Computed values

formula, space group, system, expt., theory, remark, result
NaLi3O4, P-1, P-1 order with 56% unlike pairs, -, PBEsol, doubtful: a label or description may not fit the structure that was computed, formation energy -1.35 eV per atom
orthorhombic AlBN2, No. 25, at 4 GPa, -, HSE06, -, theoretical band gap 3.91 eV
cubic MnRh2Si, No. 225, -, -, SevenNet-0 (machine-learned potential), -, bulk modulus 225 GPa
PtCu3, Pm-3m, -2% biaxial strain in the (110) plane, -, EAM (force field), -, volume 11.6 Å³ per atom
hexagonal Zr3CN2, No. 194, -, -, LDA, doubtful: it includes the strain energy of another functional's geometry, energy relative to the P-6m2 order -4.707 meV/atom
rhombohedral Mg2Be2ZnTe5, No. 160, at 1 GPa, -, r²SCAN, -, volume 22.6 Å³ per atom
monoclinic Tl5HF4, No. 12, -, -, PET-MAD-S 1.6 (machine-learned potential), -, lowest optical phonon at the zone centre (negative if imaginary) -64.01 cm⁻¹
orthorhombic Cd4SSe3, No. 65, -, -, revPBE0, -, theoretical smallest direct gap 1.216 eV
orthorhombic Fe4PtPdNi2, No. 65, -, -, PBEsol, without LO-TO splitting, highest zone-center phonon 267 cm⁻¹
orthorhombic Ti3Ni4Ge4, No. 71, -, -, r²SCAN, -, lattice constant a 3.778 Å; lattice constant b 6.434 Å; lattice constant c 12.40 Å; density 7.370 g/cm³; mean distance to the nearest neighbour 2.422 Å; shortest distance from Ni to its first shell of neighbours 2.304 Å
C18H10Se2, P21/c, -, -, HSE06+D3(BJ), -, formation energy 0.06 eV per atom
monoclinic VMo2PtTe8, No. 10, -, -, BEEF-vdW, doubtful: it includes the strain energy of another functional's geometry, formation energy -0.13 eV per atom
rhombohedral Ba2BiI, No. 166, -, -, DD-RSH-CAM, -, theoretical smallest direct gap 1.762 eV
rhombohedral Mg4Pt2PdAg, No. 166, -, -, PBEsol, -, density of states within about 0.2 eV of the Fermi level 0.331 states/eV per atom; shear modulus (Hill average) 28.31 GPa; Young's modulus (Hill average) 78.15 GPa; elastic constant C11 181.8 GPa; elastic constant C12 83.21 GPa; elastic constant C13 61.51 GPa
tetragonal YUO4, No. 123, biaxially strained by +1.6% in the (001) plane, -, MGGAC, -, largest spin moment on one atom 1.155 μB
CsAlAsH, P3m1, -, -, GW (G0W0@PBE), -, theoretical band gap 2.71 eV
trigonal Sn9C7, No. 156, -, -, optB88-vdW, doubtful: it includes the strain energy of another functional's geometry, formation energy 1.04 eV per atom
orthorhombic Hf2NbSb, No. 40, -, -, LDA, -, density of states within about 0.2 eV of the Fermi level 1.187 states/eV per atom
Hf2FeSi, I-4m2, -, -, HSE06, -, theoretical band gap 0.00 eV
tetragonal Ca2In, No. 139, -, Ca2In (Pnma): volume = 32.53 Å³/atom (diffraction), PBEsol, -, volume 31.9 Å³ per atom
orthorhombic TaRh2B4, No. 71, with the lattice vectors of TaCo2B4, -, PBEsol, -, elastic Debye temperature 743.9 K
La3Hg2Sn4, C2/m, -, -, PBEsol, -, bulk modulus 58 GPa
tetragonal Hf2CN, No. 141, -, -, HSE06, doubtful: it includes the strain energy of another functional's geometry, energy relative to the Pmm2 order -13.51 meV/atom
monoclinic Pd6MnNiS8, No. 10, uniaxial strain ε = -0.5% along [100], -, PET-OMat-S (machine-learned potential), -, volume 17.4 Å³ per atom
orthorhombic CuSiO3 (copper metasilicate), No. 51, -, -, r2SCAN+D3(BJ), not the ground state, largest spin moment on one atom 0.695 μB
monoclinic BaSr2ZnTe4, No. 10, -, -, HSE06, -, electron effective mass 0.15 electron masses
monoclinic RuSe4, No. 12, -, -, r2SCAN+D3(BJ), -, density of states within about 0.4 eV of the Fermi level 0.310 states/eV per atom
Sc2RuPd, Fm-3m, on the lattice of Sc2RuNi, -, HSE06, -, density of states within about 0.2 eV of the Fermi level 0.231 states/eV per atom; mean Fermi velocity 6.956 10⁵ m/s
rhombohedral PdZrF6, No. 148, at 4.5 GPa, -, LDA (VWN), -, density of states within about 0.2 eV of the Fermi level 1.074 states/eV per atom
Pt4PdNi7, P-1, -, -, BEEF-vdW, doubtful: it includes the strain energy of another functional's geometry, formation energy 0.00 eV per atom
α-molybdenum diboride, No. 191, -, "bulk modulus = 317 GPa (powder, synchrotron XRD in a diamond anvil cell to 32.1 GPa)", PBEsol, -, bulk modulus 320 GPa
Li2MoF6, P312, "-1.5% biaxial strain in the (0001) plane, other dimensions held", -, r²SCAN, -, mean distance to the nearest neighbour 1.973 Å; shortest distance from F to its first shell of neighbours 1.963 Å; longest distance from F to its first shell of neighbours 2.032 Å